DFT results

Crystal & Space group & Case & measured & Functional & Remark & Result \\
\hline
ordered Cd$_{0.5}$Zn$_{0.5}$S$_{0.5}$Se$_{0.5}$ & P3m1 & biaxially strained by +1.5% in the (0001) plane & Cd0.5Zn0.5S0.5Se0.5 (wurtzite, P63mc): band gap 2.43 eV (film, 300 K, optical transmission) & DFT (PBEsol) & - & calculated electronic band gap 0.8 eV \\
Nb$_{4}$V$_{2}$C$_{3}$N$_{3}$ & P3m1 & under biaxial strain of +3% in the (11-20) plane, other dimensions fixed & - & DFT (PBEsol) & - & average nearest-neighbour interatomic distance 2.143 angstrom; shortest C–neighbor distance in the first coordination shell 2.033 angstrom; maximum first-shell bond length around carbon 2.298 angstrom \\
B$_{2}$PAs & Pm & - & - & r2SCAN meta-GGA & - & calculated electronic band gap 1.3 eV \\
YInSi2O7 & C2 & - & - & r2SCAN meta-GGA & - & orientationally averaged effective hole mass (harmonic average) 2.598 m0 \\
ordered In$_{0.5}$Ga$_{0.5}$Se & I222 & - & - & DFT (PBEsol) & doubtful: it includes the strain energy of another functional's geometry & ΔH$_{f}$ -0.4 eV per atom \\
BiSb & P6$_{3}$mc & - & - & PET-OMat-S (machine-learned potential) & - & cell volume per atom 41 Å³/atom \\
LaYNb$_{2}$O$_{8}$ & C2 & shear strain of +1.12% between the [001] and [010] directions & - & MACE-MPA-0 (machine-learned potential) & - & strain energy per atom 0.213 meV atom⁻¹; stress in shear 0.448 GPa \\
ordered Ta$_{0.4}$Nb$_{0.6}$As & C2/m & at a pressure of 9 GPa & - & r2SCAN meta-GGA & - & unit-cell edge length a 12.46 angstrom; b lattice parameter 3.378 angstrom; unit-cell parameter c 9.078 angstrom; density ρ 9.573 g/cm^3; average nearest-neighbour interatomic distance 2.540 angstrom; shortest Ta–neighbor distance in the first coordination shell 2.479 angstrom \\
Li$_{2}$PdCd & Fm-3m & at the lattice parameters of Li$_{2}$PdAg & - & r2SCAN meta-GGA & without LO-TO splitting & highest optical phonon frequency at Γ 440 cm^-1 \\
ordered LiTa$_{0.5}$Nb$_{0.5}$O$_{3}$ & R3 & shear strain of +1.2% between the [0001] and [1-100] directions & - & DFT (PBE) & - & average nearest-neighbour interatomic distance 1.958 angstrom; shortest O–neighbor distance in the first coordination shell 1.899 angstrom; maximum first-shell bond length around oxygen 2.373 angstrom \\
HfNbGe$_{4}$ & F222 & biaxially strained by +1.5% in the (001) plane & - & PET-MAD-S 1.6 (machine-learned potential) & - & strain energy per atom 4.670 meV atom⁻¹; average in-plane stress (σ$_{xx}$ + σ$_{yy}$)/2 (tensile > 0) 2.867 GPa \\
ordered AgTa$_{0.5}$Nb$_{0.5}$O$_{3}$ & C2 & - & - & DFT (PBE) & - & effective mass of electrons 0.74 m0 \\